First-principles data

formula & space group & case & functional & remark & result & experimental value \\
\hline
IrCo2PdGa4 & C2/m & R-3m order & GGA-PBEsol & - & atomic volume 12.9 Å3/atom & - \\
BaGeF & R3̄m, rhombohedral & - & r²SCAN & - & density of electronic states g(E) within roughly 0.2 eV on either side of the Fermi level 0.093 states/eV per atom & - \\
Pb₃MgS₄ & C2/m, monoclinic & (001)-plane biaxial strain: +2%, cell clamped out of plane & PET-OMat-S (machine-learned potential) & - & energy difference ΔE with respect to the unstrained lattice 6.835 meV atom⁻¹; mean in-plane normal stress in the tension-positive convention 2.098 GPa & - \\
ZrScGa4 & P6/mmm & - & r²SCAN-L & doubtful: it includes the strain energy of another functional's geometry & E_form -0.50 eV/atom & - \\
RbSmO2 & R-3m & - & GGA-PBEsol & - & atomic volume 17.6 Å3/atom & volume 18.23 Å³/atom (diffraction) \\
Co3Ni & Pmmn & - & SevenNet-l3i5 (machine-learned potential) & - & minimum optical phonon frequency ω_min at the Γ point (imaginary modes negative) 92.51 cm⁻¹ & - \\
CoRh3As4S4 & R3 & - & HSE & - & E_form -0.76 eV/atom & - \\
HfFeF₆ & R3̄, rhombohedral & - & vdW-DF-cx & doubtful: it includes the strain energy of another functional's geometry & E_form -3.14 eV/atom & - \\
PdPtBa₄ & C2/m, monoclinic & - & GGA-PBEsol & - & atomic volume 42.8 Å3/atom & - \\
ordered LaTa₀.₅Nb₀.₅O₄ & C2, monoclinic & - & GGA-PBEsol & - & minimum optical phonon frequency ω_min at the Γ point (imaginary modes negative) 108.5 cm⁻¹ & - \\
Zr3NiO & Cmcm & +0.5% uniaxial strain along [100] & r²SCAN & - & lattice parameter a 3.352 Å; b lattice parameter 10.93 Å; c-axis lattice parameter 8.778 Å; density ρ 7.197 g/cm3; average nearest-neighbor distance 2.369 Å; shortest bond length from Ni to its first coordination sphere 2.652 Å & - \\
AlSnFe & I4mm, tetragonal & - & GGA-PBEsol & - & E_form -0.02 eV/atom & - \\
C₆H₈N₈O₈ & C2/m, monoclinic & under 3 GPa pressure & HSE06+D3 & - & me* 1.31 m₀ & - \\
Sb₂B₂P₃As & P3m1, trigonal & - & HSE & - & calculated energy band gap 0.00 eV & - \\
AuIrBa₂ & R3m, rhombohedral & -2.4% (0001) biaxial strain & r²SCAN & doubtful & energy difference ΔE with respect to the unstrained lattice 14.85 meV atom⁻¹ & - \\
Sn₂NiCu₃Au₂ & Amm2, orthorhombic & - & GGA-PBEsol & - & E_form -0.03 eV/atom & - \\
L12-ordered Pt₃Co & - & - & r²SCAN & - & C12 195.3 GPa; C44 119.4 GPa; highest spin magnetic moment among all atomic sites 2.259 Bohr magnetons; Poisson's ratio (Voigt–Reuss–Hill average) 0.323; polycrystalline P-wave velocity 4.505 km/s; aggregate shear-wave velocity VS 2.304 km/s & C44 102 GPa (L12 ordered (Cu3Au type), single crystal, 300 K, inelastic neutron scattering), ordered moment 1.64 μB (L1_2 ordered, for Co, bulk, chemically ordered, polarized neutron scattering) \\
W₂Sc₂BC₂ & P1, triclinic & - & GGA-PBEsol & - & atomic volume 13.0 Å3/atom & - \\
MgHg3Se4 & Pc & -1% uniaxial strain along [001] & GGA-PBEsol & - & atomic volume 28.2 Å3/atom & - \\
CuLi₃I₄ & Amm2, orthorhombic & - & r²SCAN+SOC & - & me* 0.29 m₀ & - \\
Hg₄ZnMg₂Te₇ & R3m, rhombohedral & - & r²SCAN & doubtful: the gap is so narrow that the bands may be inverted & hole effective mass (harmonic mean over directions) 0.084 m₀ & - \\
Ir₁₀TiTa & Pmmm, orthorhombic & - & r²SCAN-L & - & calculated energy band gap 0.00 eV & - \\
Al₂NbZr₃C₂ & P6̄m2, hexagonal & - & MACE-MPA-0 (machine-learned potential) & - & E_form -0.65 eV/atom & - \\
SrY2Se4 & P2/m & - & HSE & - & E_form -2.21 eV/atom & - \\